| formula | space group | system | theory | remark | result | measured |
|---|---|---|---|---|---|---|
| luzonite Ga3AlAs4 | - | boron on the gallium site, 1 in every 12 substituted | GGA-PBEsol | - | calculated widest gap near the Fermi level 0.773 eV; calculated gap between filled and empty levels 0.773 eV | Ga0.75Al0.25As (alloy, F-43m): band gap 1.81 eV (film, 300 K, direct, reflectivity) |
| AlInSb2 | R3m | tin on the antimony site (next to 3 Al and 1 In), 1 in every 14 substituted | r²SCAN | - | calculated widest gap near the Fermi level 0.844 eV; calculated gap between filled and empty levels 0.000 eV | - |
| BAs | I-4m2 | neutral interstitial oxygen atom, (001)-oriented, in-plane biaxial strain of -0.8%, supercell size 32 atoms | PW91 | - | calculated widest gap near the Fermi level 1.229 eV; calculated gap between filled and empty levels 1.229 eV | undoped BAs (cubic (zinc blende), F-43m): band gap 1.82 eV (single crystal, 300 K, UV-visible absorption) |
| TiS2 | - | neutral sulfur vacancy defect in a sheet, 48 atoms/cell | HSE | - | calculated widest gap near the Fermi level 0.555 eV; calculated gap between filled and empty levels 0.166 eV; largest spin moment on one atom 0.155 μB | - |
| SnSi5C6 | P3m1 | neutral carbon vacancy defect (site 2 of 6), 48 atoms/cell | HSE | - | calculated widest gap near the Fermi level 0.584 eV; calculated gap between filled and empty levels 0.584 eV | - |
| WMoS4 | P-6m2 | - | HSE06@PBE | - | calculated widest gap near the Fermi level 1.336 eV; calculated gap between filled and empty levels 1.336 eV | WMoS4 (alloy, P63/mmc): band gap 1.4 eV (photoluminescence at ambient conditions) |
| Zr3HfO8 | Immm | - | HSE06@PBE | - | calculated widest gap near the Fermi level 5.563 eV; calculated gap between filled and empty levels 5.563 eV | - |
| Hf2Si3C5 | P3m1 | yttrium on the hafnium site (site 1 of 2), 1 in every 8 substituted | r²SCAN | - | calculated widest gap near the Fermi level 1.176 eV; calculated gap between filled and empty levels 0.000 eV | - |
| Nb2LiNaO6 | R3 | neutral niobium antisite on the sodium site, 40 atoms/cell | r2SCAN+rVV10 | - | calculated widest gap near the Fermi level 2.516 eV; calculated gap between filled and empty levels 0.000 eV | - |
| willemite-II Si3N4 | I-43d | - | r2SCANh | - | calculated widest gap near the Fermi level 5.528 eV; calculated gap between filled and empty levels 5.528 eV | Si3N4 (amorphous): band gap 5.0 eV (stoichiometric) |
| In4ZnCdO8 | F-43m | nitrogen on the oxygen site (next to 1 Cd and 3 In), x_N = 12.5% | r²SCAN | - | calculated widest gap near the Fermi level 0.705 eV; calculated gap between filled and empty levels 0.000 eV | - |
| SnGeSi2O8 | Pm | neutral germanium antisite on the silicon site (site 2 of 2), 48 atoms/cell | GGA-PBEsol | - | calculated widest gap near the Fermi level 2.268 eV; calculated gap between filled and empty levels 2.268 eV | - |
| SnPbO2 | P4/nmm | neutral tin antisite on the lead site, 32 atoms/cell | PBE+D3(BJ) | - | calculated widest gap near the Fermi level 0.524 eV; calculated gap between filled and empty levels 0.524 eV | - |
| rutile GeO2 | P42/mnm | - | PBE0@PBE | - | calculated widest gap near the Fermi level 4.318 eV; calculated gap between filled and empty levels 4.318 eV | band gap 4.6 eV (rutile, single crystal, spectroscopic ellipsometry) |
| anatase TiO2 | I41/amd | V substituting for Ti, under +0.75% of biaxial strain in the (001) plane, 25% V | HSEsol | doubtful | calculated widest gap near the Fermi level 2.369 eV | undoped TiO2 (anatase, I41/amd): band gap 3.2 eV |
| orthorhombic AlCsH4 | - | cobalt on the aluminum site, 1 in every 4 substituted | HSEsol | - | calculated widest gap near the Fermi level 4.266 eV; calculated gap between filled and empty levels 4.266 eV | - |
| BiTiLa2O6 | R3 | - | LDA | - | calculated widest gap near the Fermi level 1.319 eV; calculated gap between filled and empty levels 0.487 eV | - |
| GeSi2N4 | Imma | bismuth on the germanium site, 1 in every 4 substituted | GGA-PBEsol | - | calculated widest gap near the Fermi level 0.511 eV; calculated gap between filled and empty levels 0.000 eV | - |
| Mg4SeTe3 | P-4m2 | - | HSE06@PBE | - | calculated widest gap near the Fermi level 3.073 eV; calculated gap between filled and empty levels 3.073 eV | - |
| AlCuSSe | Cm | arsenic on the selenium site, ε_biaxial = -2.25%, strain plane (11-20) in the ordered-cell basis, doping level 1/9 | r2SCAN+D3(BJ) | - | calculated widest gap near the Fermi level 0.780 eV; calculated gap between filled and empty levels 0.000 eV | - |
| Ge2Si | Imma | - | HSE | - | calculated widest gap near the Fermi level 0.985 eV; calculated gap between filled and empty levels 0.985 eV | - |
| Zn2MgS3 | R3m | - | HSE03 | - | calculated widest gap near the Fermi level 3.225 eV; calculated gap between filled and empty levels 3.225 eV | - |
| Ge2CO2 | I-4m2 | neutral germanium antisite on the carbon site, 25 atoms/cell | PBE+D3(BJ) | - | calculated widest gap near the Fermi level 0.362 eV; calculated gap between filled and empty levels 0.362 eV | - |
| BiSi15 | P1 | far pair | GFN1-xTB (tight binding) | - | calculated widest gap near the Fermi level 0.295 eV; calculated gap between filled and empty levels 0.000 eV | - |
| Sn2GeSiO8 | Cmmm | neutral O vacancy (next to 1 Si and 2 Sn), 24-atom cell | PBE0@PBE | - | calculated widest gap near the Fermi level 2.995 eV; calculated gap between filled and empty levels 2.995 eV | - |
| Ga4SeS3 | P3m1 | cadmium on the gallium site (site 3 of 4), 1 in every 16 substituted | LDA | doubtful: the moment doesn't fit the electron count, so bands are partly filled on this k-mesh | calculated widest gap near the Fermi level 0.617 eV; calculated gap between filled and empty levels 0.000 eV | - |
| LaYAl2O6 | R32 | - | B3LYP | - | calculated widest gap near the Fermi level 6.653 eV; calculated gap between filled and empty levels 6.653 eV | - |
| ZrSSe | P3m1 | - | r2SCAN+D3(BJ) | - | calculated widest gap near the Fermi level 0.920 eV; calculated gap between filled and empty levels 0.920 eV | ZrSSe (P-3m1): band gap 1.46 eV (single crystal, n-type, approximate) |
| orthorhombic ScLaO3 | - | titanium on the scandium site, x_Ti = 25% | HSE03 | - | calculated widest gap near the Fermi level 3.219 eV; calculated gap between filled and empty levels 1.796 eV; net spin moment of the cell 1 μB; largest spin moment on one atom 0.804 μB | undoped ScLaO3 (Pnma): band gap 6.0 eV (onset of optical conductivity) |
| pyrochlore Ti2La2O7 | - | neutral interstitial lithium atom, 44 atoms/cell | RPBE | - | calculated widest gap near the Fermi level 3.105 eV; calculated gap between filled and empty levels 0.000 eV | undoped Ti2La2O7 (monoclinic perovskite, P21): band gap 3.8 eV |
| hexagonal α-Al2S3 | - | neutral aluminum vacancy defect (5-fold site), 30 atoms/cell | HSE06@PBE | - | calculated widest gap near the Fermi level 1.751 eV; calculated gap between filled and empty levels 1.112 eV; net spin moment of the cell 1 μB; largest spin moment on one atom 0.269 μB | undoped Al2S3 (α, P61): band gap 4.1 eV (300 K) |
| Zn2HgSeTe2 | Cm | neutral mercury antisite on the selenium site, biaxially strained by +4.5% in the (10-10) plane (ordered-cell indices), supercell of 24 atoms | HSE | doubtful | calculated widest gap near the Fermi level 0.413 eV | - |